{"compound": "Li3Ga", "space_group": "Fm-3m, #225", "method": "r2SCAN meta-GGA", "cell volume per atom [Å³ per atom]": 15.9}
{"compound": "GeSb4S4", "space_group": "P-3m1, #164", "method": "rev-vdW-DF2", "remark": "doubtful", "unit-cell edge length c [Å]": 16.09}
{"compound": "Zn3S2Te", "space_group": "I-4m2", "method": "Stillinger-Weber (force field)", "bulk modulus [GPa]": 90}
{"compound": "In3GaP4", "space_group": "P-43m, #215", "method": "r²SCAN+rVV10", "remark": "doubtful: it includes the strain energy of another functional's geometry", "E_form [eV per atom]": -0.36}
{"compound": "ZrAl5C6", "space_group": "C2/m, #12", "system": "strained +4.5% in shear between [010] and [001]", "method": "r2SCAN meta-GGA", "DOS within ~0.4 eV of EF [states/eV per atom]": 0.497, "strain energy per atom [meV/atom]": 4.011, "shear stress τ [GPa]": 2.778}
{"compound": "Ga4P3As", "space_group": "Cm, #8", "method": "DFT (PBE)", "cell volume per atom [Å³ per atom]": 21.5}
{"compound": "SnBiBr", "space_group": "P3m1, #156", "method": "DFT-LDA", "bulk modulus [GPa]": 35}
{"compound": "LaSb5O12", "space_group": "R-3m, #166", "system": "under biaxial strain of +1.2% in the (0001) plane", "method": "DFT (PBEsol)", "remark": "doubtful", "hole eff. mass (directional harmonic avg.) [m₀]": 1.997}
{"compound": "Mo4Nb2N3", "space_group": "C2/m", "method": "MACE-MPA-0 (machine-learned potential)", "wavenumber of the lowest-lying optical phonon at the Brillouin zone centre (negative if imaginary) [cm⁻¹]": 82.07}
{"compound": "Ti2CO2", "space_group": "I-4m2, #119", "system": "+2% uniaxial strain parallel to [100]", "method": "r2SCAN meta-GGA", "strain energy per atom [meV/atom]": 3.003, "σ_uniaxial (tensile > 0) [GPa]": 3.545}
{"compound": "zinc-blende ZnS", "space_group": "F-43m", "system": "+2.4% uniaxial strain along [111], other dimensions held", "method": "DFT (PBEsol)", "strain energy per atom [meV/atom]": 4.477, "σ_uniaxial (tensile > 0) [GPa]": 3.323}
{"compound": "InGa2AlO6", "space_group": "R3, #146", "method": "revPBE+D3(BJ)", "average electron effective mass [m₀]": 0.25}
{"compound": "K2S2O4ClF", "space_group": "Pm, #6", "system": "-3% uniaxial strain parallel to [100]", "method": "SevenNet-l3i5 (machine-learned potential)", "strain energy per atom [meV/atom]": 1.000, "σ_uniaxial (tensile > 0) [GPa]": -0.492}
{"compound": "Pt2GeSi", "space_group": "Cm, #8", "method": "r2SCAN meta-GGA", "DOS within ~0.4 eV of EF [states/eV per atom]": 0.229}
{"compound": "WTaSb2", "space_group": "P-6m2, #187", "method": "DFT (PBE)", "DOS within ~0.2 eV of EF [states/eV per atom]": 0.691, "Fermi-surface average of vF [10⁵ m/s]": 3.510}
{"compound": "monoclinic ZnWO4", "system": "-1% uniaxial strain parallel to [010]", "method": "SevenNet-l3i5+D3(BJ) (machine-learned potential)", "strain energy per atom [meV/atom]": 0.479, "σ_uniaxial (tensile > 0) [GPa]": -1.361}
{"compound": "Mn3Cu7Sb3", "space_group": "P63/m", "method": "DFT (PBE)", "magnetic moment [μB per atom]": 0.00}
{"compound": "wurtzite InN", "space_group": "P63mc", "system": "+1.5% biaxial strain in the (0001) plane, other dimensions held", "method": "GFN1-xTB (tight binding)", "remark": "without LO-TO splitting", "highest Γ-point phonon frequency [cm⁻¹]": 418, "experiment": "InN (F-43m): highest zone-centre phonon = 457 cm⁻¹ (film, Raman scattering)"}
{"compound": "rutile (TiO2)", "method": "DFT-LDA", "cell volume per atom [Å³ per atom]": 10.1, "experiment": "volume = 10.39 Å³/atom (300 K, diffraction)"}
{"compound": "CaGa2As2", "space_group": "R-3m, #166", "system": "cell parameters taken from CaGa2Sb2", "method": "DFT (PBE)", "mean distance to the closest neighbouring atom [Å]": 2.785, "average As-site bond length (3 nearest neighbors) [Å]": 2.719}
{"compound": "ErVO3", "space_group": "Pm-3m, #221", "method": "DFT (PBEsol)", "DOS within ~0.2 eV of EF [states/eV per atom]": 1.749, "DOS spin polarization near EF [%]": -78.98}
{"compound": "In2AlP3", "space_group": "I-4m2, #119", "method": "GLLB-SC", "average electron effective mass [m₀]": 0.14}
{"compound": "AuCl", "system": "2D form, both in-plane lattice constants changed by -1%", "method": "HSE06 hybrid DFT", "EA [eV]": 3.15}
{"compound": "NbMoSSe3", "space_group": "P3m1, #156", "system": "under uniaxial strain of +2% in the [1-100] direction, other dimensions fixed", "method": "PBE+D3(BJ)", "DOS within ~0.2 eV of EF [states/eV per atom]": 0.465, "strain energy per atom [meV/atom]": 3.713, "σ_uniaxial (tensile > 0) [GPa]": 3.248}